MoS2, nanosheet, two layers, parallel, S over a hollow
functional: PBE+D3(BJ)
theoretical energy band gap: 1.2 eV

tetragonal Pb2GeSn (P-4m2, #115)
functional: PET-OMAD-S (machine-learned potential)
formation energy per atom: 0.2 eV/atom

hexagonal NbSc (P-6m2, #187), 1 + 1 superlattice
functional: DFT-LDA
D(E) averaged from about 0.4 eV below to about 0.4 eV above E_F: 1.280 states/eV per atom

cubic TiSrO3 (Pm-3m, #221)
functional: GGA-PBE
mean atomic volume: 12 Å^3/atom
expt.: volume = 11.91 Å³/atom (diffraction)

LaGdPt2Bi2 (P-4m2), 1 + 1 superlattice
functional: HSEsol
net spin moment: 1.2 μB/atom

rhombohedral Ta2LiNaO6 (R3, #146)
functional: DFT-LDA
hole effective mass m_h* harmonically averaged over directions: 2.401 m_0

tetragonal Cs2IBr (P4/mmm, #123), 1 + 1 superlattice
functional: B3LYP
theoretical energy band gap: 5.5 eV

CaF2-type CoSi2
functional: SevenNet-0 (machine-learned potential)
mean atomic volume: 13 Å^3/atom
expt.: volume = 12.87 Å³/atom (diffraction)